DFT results

AsSbSTe2 (Cm) by DFT (PBEsol) → formation enthalpy 0.04 eV atom⁻¹
carbon dioxide (CO$_{2}$) (Pnma, orthorhombic), 4 GPa by DFT-LDA → average volume per atom 10.4 A^3/atom; vs lab value: CO2 (Pa-3) at ambient pressure: volume 14.82 Å³/atom (150 K, diffraction)
ordered HgAs$_{0.75}$P$_{1.25}$ (P1, triclinic) by PET-OMat-S+D3(BJ) (machine-learned potential) → bulk modulus 53 GPa
AgCuAl2S4 (I-42m), +0.5% biaxial strain in the (001) plane by MS1 → orientationally averaged effective hole mass (harmonic average) 0.794 m_e
Ga$_{4}$P$_{3}$N (Pm-3m, cubic) by GFN1-xTB (tight binding) → longitudinal sound velocity v$_{l}$ (polycrystalline) 5.447 km s⁻¹, isotropic aggregate V$_{S}$ 2.956 km s⁻¹, elastic-constant Debye temperature T$_{D}$ 382.3 K
Ge$_{4}$SSe$_{2}$Te (R3m, rhombohedral) by PET-MAD-S 1.6 (machine-learned potential) → modulus of rigidity (Hill average) 22.30 GPa, isotropic Young's modulus in the Voigt–Reuss–Hill (VRH) scheme 54.17 GPa, elastic modulus C$_{11}$ 84.59 GPa, elastic modulus C$_{12}$ 23.79 GPa, elastic modulus C$_{13}$ 23.19 GPa, elastic modulus C$_{33}$ 26.28 GPa
K4HgP2 (R-3m), -0.5% biaxial strain in the (11-20) plane by CHGNet 0.3.0 (machine-learned potential) → average volume per atom 35.6 A^3/atom; vs lab value: unstrained K4HgP2 (R-3m): volume 35.78 Å³/atom (diffraction)
WCo$_{4}$Ga$_{3}$ (P4/mmm, tetragonal) by r2SCAN meta-GGA → bulk modulus 228 GPa
3R-MoS2 (R3m), +1.5% shear strain between [1-100] and [0001] by v2-sregTM → orientationally averaged effective hole mass (harmonic average) 0.792 m_e; vs lab value: unstrained MoS2 (2H, P63/mmc): hole mass 0.8 m_e (in the basal plane, 20 K, ARPES)
Pd$_{5}$Ag (C2/m, monoclinic) by optB86b-vdW → N(E) within ~0.2 eV of E$_{F}$ 1.726 states/eV per atom
BaRuGa6 (P4/mmm) by DFT (PBEsol) → average volume per atom 19.6 A^3/atom
Mg$_{3}$Hg$_{2}$STe$_{4}$ (R3m, rhombohedral), +3% strain along [1-100], no Poisson relaxation by DFT (PBEsol) → strain energy 5.385 meV/atom, uniaxial normal stress (compression negative) 1.809 GPa
Cd3Sn2Se2Te3 (C2/m), +0.75% biaxial strain in the (001) plane by HSE06 hybrid DFT → computed electronic band gap 0.00 eV
W2N3 (P63/mmc), +2.4% uniaxial strain along [0001] by HSE06+D3(BJ) → average volume per atom 10.9 A^3/atom
Mo$_{2}$Re$_{2}$SSe$_{7}$ (Cm, monoclinic), +1.6% strain along [001], no Poisson relaxation by rev-vdW-DF2 → N(E) within ~0.4 eV of E$_{F}$ 0.195 states/eV per atom, strain energy 2.400 meV/atom, uniaxial normal stress (compression negative) 2.456 GPa
Pb3STe2 (Immm), -1.5% biaxial strain in the (010) plane by mTASK (remark: doubtful) → m$_{e}$* 0.19 m_e